| crystal | symmetry | method | average volume per atom [Å^3/atom] | expt. |
|---|---|---|---|---|
| Sc3Ge2 | #160 | DFT (r2SCAN) | 19.9 | - |
| Gd2InGe2 | P4/mbm | DFT (r2SCAN) | 23.3 | volume = 22.78 Å³/atom (120 K, diffraction) |
| V5S6 | P6322 | DFT (r2SCAN) | 15.6 | - |
| Mo4Te3 | #12 | r2SCAN+rVV10 | 21.8 | - |